Cs3RbAu4 (space group Pm-3m) / PBEsol+D3 / calculated bandgap energy 0.86 eV
ZnSe (space group R3m) / DFT-HSE06 / mean atomic volume 23.2 Å³/atom [experimental value: ZnSe (F-43m): volume = 22.76 Å³/atom (diffraction)]
ScAgAu (space group I4mm) / BEEF-vdW (remark: without LO-TO splitting) / top zone-centre optical mode 201 cm^-1
Au₂In₈NiPd (space group I4/mmm) / DFT-PBEsol / elastic modulus C33 118.3 GPa / elastic modulus C44 29.10 GPa / polycrystalline Poisson's ratio ν (Hill average) 0.358 / longitudinal sound velocity vl (polycrystalline) 3.561 km s⁻¹ / speed of sound (shear waves, polycrystal) 1.676 km s⁻¹ / Debye temperature derived from elastic moduli 201.4 K
Pt₂Te (space group P6₃/mmc), +1.5% uniaxial strain along [1-100] / CHGNet 0.3.0 (machine-learned potential) / lowest zone-center optical phonon frequency (negative if imaginary) 59.52 cm^-1
AuK₅O₂Te (space group P4/mmm) / HSE03+SOC / elastic modulus C13 15.28 GPa / elastic modulus C33 53.30 GPa / elastic modulus C44 8.16 GPa / polycrystalline Poisson's ratio ν (Hill average) 0.293 / longitudinal sound velocity vl (polycrystalline) 3.395 km s⁻¹ / speed of sound (shear waves, polycrystal) 1.838 km s⁻¹
Mg2STe (space group P3m1) / DFT-PBEsol / calculated minimum direct band gap 1.446 eV
Co2ZnGe2 (space group P-3m1), on the lattice of Co2SiGe2 / DFT-r2SCAN / average distance from each atom to its closest neighbor 2.379 angstrom / mean distance d_avg of the 6 nearest atoms from the Zn site 2.404 angstrom
AgKPRb (space group P2₁/m) / DFT-r2SCAN / conduction-band effective mass 0.39 m0
Cl₆CsInKLi (space group P3m1) / PBEsol+D3 / conduction-band effective mass 0.63 m0
CrCs₂F₅ (space group P4/mmm) / DFT-r2SCAN / mean atomic volume 21.5 Å³/atom
AuCu₂Se₄V (space group P4̄2m) / HISS+SOC / mean atomic volume 24.1 Å³/atom
Pb₇S₂Se₂Te₃ (space group R3̄m) / DFT-PBEsol / heat of formation -0.46 eV/atom
beta-HgS (space group F4̄3m), +1% uniaxial strain along [001] / DFT-HSE06 / calculated bandgap energy 0.39 eV [experimental value: HgS (F-43m): optical gap = 0.54 eV (film, absorption edge from transmission and reflection)]
Al₂SSe (space group R3m) / DFT (LDA) / heat of formation -0.81 eV/atom
CuMgRuSi (space group F4̄3m) / DFT-r2SCAN / mean density of states in a window of roughly ±0.2 eV centred on EF 0.412 states/eV per atom / avg. Fermi velocity vF 6.689 10⁵ m/s / direction-averaged Drude plasma frequency 6.352 eV / directionally averaged resistivity–mean free path product 8.836 10⁻¹⁶ Ω m²
rock-salt ClNa / DFT-PBEsol / crystal density 2.200 g cm⁻³ / average distance from each atom to its closest neighbor 2.804 angstrom / cell parameter a 5.608 angstrom / mean distance d_avg of the 6 nearest atoms from the Cl site 2.804 angstrom [experimental value: density = 2.165 g/cm³ (halite, 298 K), a = 5.64 Å (298 K)]
Bi₂O₂Te (space group I4/mmm), +0.8% biaxial strain in the (001) plane / TM / mean atomic volume 20.1 Å³/atom
BPt (space group Cmcm) / DFT-HSE06 (remark: without LO-TO splitting) / top zone-centre optical mode 718 cm^-1
L12 Pt₃Sn / DFT-PBEsol / mean density of states in a window of roughly ±0.4 eV centred on EF 0.338 states/eV per atom / Hill-averaged shear modulus GH 67.49 GPa / VRH-averaged elastic modulus E 184.5 GPa / elastic modulus C11 300.4 GPa / elastic modulus C12 196.6 GPa / elastic modulus C44 80.47 GPa
Ge₂LaPdSi (space group I4mm) / DFT-PBEsol / mean density of states in a window of roughly ±0.2 eV centred on EF 0.263 states/eV per atom
AuCoP (space group F-43m) / DFT-HSE06 / mean density of states in a window of roughly ±0.2 eV centred on EF 0.357 states/eV per atom / spin polarization ratio near the Fermi energy -7.56 % / highest spin magnetic moment among all atomic sites 1.900 Bohr magnetons
Br₂Sr (space group Pnma) / DFT-PBEsol / heat of formation -2.29 eV/atom [experimental value: Br2Sr (P4/n): formation enthalpy = -716 kJ/mol (298 K)]
LiS₈Y₅ (space group I4̄) / MACE-MPA-0 (machine-learned potential) / mean atomic volume 20.6 Å³/atom